Computed values

## hexagonal CaHPZn (P63mc, no. 186)
MS-B86bl results
theoretical lowest direct bandgap: 2.227 eV

## triclinic C10H10Cl2HgN6O2 (P-1, no. 2)
DD-RSH-CAM results
theoretical lowest direct bandgap: 5.673 eV

## scheelite-type ScVO4 (I41/a)
DD-RSH-CAM results
theoretical lowest direct bandgap: 4.884 eV
experimental value: ScVO4 (I41/amd): optical gap = 3.49 eV (77 K, lowest band of the luminescence excitation spectrum)

## Cd5Zn2Se2Te5 (R3m)
r2SCAN results
theoretical lowest direct bandgap: 0.656 eV

## trigonal HfPtS3Te (P3m1, no. 156), on the lattice of HfSnS3Te
HSE06 results
theoretical lowest direct bandgap: 1.720 eV

## rhombohedral Br3IrTe6 (R-3c, no. 167)
r2SCAN+rVV10 results
theoretical lowest direct bandgap: 1.410 eV

## tetragonal Ag2CuS4Sb (I-42m, no. 121)
HSE12 results
theoretical lowest direct bandgap: 1.015 eV

## monoclinic AlGaInTe3 (Cm, no. 8), +0.8% biaxial strain in the (001) plane
HSE06+D3 results
theoretical lowest direct bandgap: 1.886 eV
energy difference ΔE with respect to the unstrained lattice: 0.531 meV per atom
⟨σ_∥⟩ (tension positive): 0.447 GPa

## vacancy-ordered double perovskite Cl6Cs2Pt, -0.8% uniaxial strain along [110]
DSH results
theoretical lowest direct bandgap: 5.101 eV
experimental value: unstrained Cl6Cs2Pt (Fm-3m): optical gap = 2.16 eV (powder)

## BaB2O4 (R3c), -1% uniaxial strain along [0001]
M11 results
theoretical lowest direct bandgap: 11.83 eV

## orthorhombic C2H3P (Cmc21, no. 36)
HSE06+D3 results
theoretical lowest direct bandgap: 4.667 eV

## rhombohedral COSe (R3m, no. 160), on the lattice of COS
QSGW results
theoretical lowest direct bandgap: 7.972 eV

## cristobalite-type NOP (I212121, no. 24)
DD-r2SCANH results
theoretical lowest direct bandgap: 9.029 eV

## HfW2O8 (P-3m1), -1% biaxial strain in the (0001) plane
HSE06+D3(BJ) results
theoretical lowest direct bandgap: 5.145 eV

## Sr2UMgO6 (Fm-3m)
PBEsol+U results
theoretical lowest direct bandgap: 3.387 eV

## pyrochlore La2O7Zr2, +2% biaxial strain in the (001) plane
HISS results
theoretical lowest direct bandgap: 6.325 eV
m_h* (harmonic average over directions): 0.818 m_e

## Mg3S2Se (P63mc), at 2 GPa
PBEsol results
theoretical lowest direct bandgap: 2.938 eV

## N-Nb2O5, -1% biaxial strain in the (001) plane
PBEsol results
theoretical lowest direct bandgap: 2.109 eV
experimental value: unstrained Nb2O5 (orthorhombic, Pbam): band gap = 3.5 eV

## monoclinic Ga4In2S3Te3 (Cm, no. 8), +2.25% shear strain between [010] and [001]
optB88-vdW results
theoretical lowest direct bandgap: 0.859 eV

## RuP4 (C2221), on the lattice of FeP4
HSE12 results
theoretical lowest direct bandgap: 2.196 eV
m_h* (harmonic average over directions): 0.331 m_e
experimental value: unstrained RuP4 (r, CdP4 type, P21/c): band gap = 0.38 eV (powder, 300 to 500 K, thermal gap, twice the resistivity activation energy, resistivity vs temperature)

## hafnon (HfO4Si)
r2SCAN results
theoretical lowest direct bandgap: 6.406 eV

## AgIn3As2Te2 (P-4m2), +2.25% shear strain between [001] and [100]
HSE06 results
remark: doubtful: the gap is so narrow that the bands may be crossed or inverted
theoretical lowest direct bandgap: 0.108 eV

## monoclinic Cd3Te7Zn4 (Cm, no. 8)
BEEF-vdW results
theoretical lowest direct bandgap: 0.889 eV

## rhombohedral La2O6PbTi (R3, no. 146)
r2SCANh results
theoretical lowest direct bandgap: 3.689 eV
median optical transition energy E_med: 7.705 eV